## Ag2CO3 [P21/m], at 12 GPa
DFT (LDA) results
volume: 10.3 Å³/atom
measured: Ag2CO3 (P21/m) at ambient pressure: volume = 12.57 Å³/atom (diffraction)

## silicon [P2_1/m], at 6 GPa
DFT-HSE06 results
calculated Eg (direct): 0.750 eV
measured: Si (diamond structure, Fd-3m) at ambient pressure: smallest direct gap = 3.35 eV (at Gamma point)

## BeHg2Zn2Se5 [I-4m2]
MACE-MPA-0 (machine-learned potential) results
remark: without LO-TO splitting
top zone-centre optical mode: 474 1/cm

## Al4P2AsSb [P3m1], on the lattice of Ga4P2AsSb
M06-2X results
calculated band-gap energy: 3.08 eV

## zirconium monotelluride [P4/nmm], +2.4% biaxial strain in the (001) plane
rVV10 results
volume: 27.2 Å³/atom
measured: unstrained ZrTe (P-6m2): volume = 23.68 Å³/atom (diffraction)

## Ru3Ni [Pmm2]
DFT-PBEsol results
volume: 12.7 Å³/atom

## ScHfMo4 [F-43m]
optB88-vdW results
frequency of the lowest Γ-point optical mode (negative values denote imaginary frequencies): 132.5 1/cm

## BeZn3S4 [P-43m]
GW (G₀W₀@HSE06) results
calculated band-gap energy: 4.53 eV

## WPtMo2S8 [P-6m2]
rVV10 results
remark: without LO-TO splitting
top zone-centre optical mode: 433 1/cm

## orthorhombic BaSi2 [Pnma]
DD-RSH-CAM results
calculated band-gap energy: 1.41 eV
measured: band gap = 1.3 eV

## Zn3Al2Te6 [R3]
DFT-PBEsol results
volume: 29.4 Å³/atom

## SrPbSe2 [R-3m]
DFT-PBEsol results
volume: 29.2 Å³/atom